DFT results

With LAK, we obtain for B2 RuGa an a-axis length of 3.039 Å. Experiment gives RuGa (Pm-3m) a = 3.01 Å (CsCl type). With HSE, we obtain for cubic Tl$_2$O$_3$ a calculated band gap E$_g$ of 0.3 eV. Measurements on it find an optical gap of 1.6 eV. Calculations on ZnS2 (Pa-3) with HSE yield an a-axis length of 5.962 Å. Experimentally, it has a = 5.954 Å (pyrite, synthesized under high pressure). Calculations on Sr$_2$ZnSn$_2$OS$_6$ (P$\bar{4}$2$_1$m) with r²SCAN yield a ΔH$_f$ of -1.4 eV atom⁻¹. Calculations on CeIr2 (Fd-3m) with MS2 yield a total magnetic moment per atom of 0.0 μB/atom. Calculations on FeSi-type OsSi (P213) with HSEsol yield a calculated smallest valence-to-conduction band separation at the same k-point of 1.19 eV. Measurements on it find a band gap of 0.34 eV (direct). With GGA-PBE, we obtain for rock salt EuO a ΔH$_f$ of -2.8 eV atom⁻¹. Experimentally, it has a formation enthalpy of -145.2 kcal/mol (298 K, corrected for assumed Eu2O3 content of EuO1.02 sample, aqueous solution calorimetry). With PBE+D3, we obtain for Ba$_6$Ge$_{25}$ (P4$_1$32) a ΔH$_f$ of -0.3 eV atom⁻¹. Calculations on Pb5(PO4)3Cl (P63/m) with BLYP yield an ion-clamped dielectric constant of 4.12. Calculations on rutile GeO$_2$ (P4$_2$/mnm) with HSE yield a G (polycrystalline average) of 150 GPa, an isotropic modulus of elasticity E of 376 GPa, an aggregate Poisson's ratio of 0.253, a c$_{11}$ of 330 GPa, a c$_{12}$ of 182 GPa and a c$_{13}$ of 184 GPa. Experimentally, GeO2 (P42/mnm) has a shear modulus of 150.9 GPa (rutile, 293 K, Hill average of single-crystal elastic constants, ultrasonic pulse), a Young's modulus of 378 GPa (tetragonal), a Poisson's ratio of 0.26 (tetragonal), a C11 of 337.2 GPa (single crystal, ultrasonics), a C12 of 188.2 GPa (rutile structure, 298 K) and a C13 of 187.4 GPa (single crystal, ultrasonics). Calculations on PbCl2-type BaI$_2$ with PET-OMat (a learned potential that was trained on PBE), at its own relaxed structure and not DFT's yield a mean atomic volume of 44 A^3/atom. Measurements on it find a volume of 42.18 Å³/atom (diffraction). With LAK, we obtain for NdTe$_2$ (P4/nmm) an a-axis length of 4.593 Å and a lattice parameter c of 9.306 Å. Experiment gives it a = 4.377, c = 9.06 Å (Cu2Sb type). With PBE+D3, we obtain for β-Bi$_2$Mo$_2$O$_9$ (remark: D3 may have made this false; the highest polar mode's) a ν$_{TO}$(Γ) of 897 cm^-1. With r2SCAN+rVV10, we obtain for Co$_3$O$_4$ (Fd$\bar{3}$m) (remark: with HSE06's ε∞) a highest zone-centre mode frequency (LO/TO splitting included) of 718 cm^-1. With HSE, we obtain for hexagonal VSi$_2$ a ΔH$_f$ of -0.5 eV atom⁻¹. Measurements on it find a formation enthalpy of -112 kJ/mol (give or take 0.021, by high-temperature calorimetry). With optB86b-vdW, we obtain for CsCl-type LaAg (Pm-3m) a c$_{33}$ of 67.5 GPa, a c$_{44}$ of 23.9 GPa and a c$_{66}$ of 23.9 GPa. In the lab, LaAg (Pm-3m) shows a C44 of 20.9 GPa (270 K, elastic constant measurement).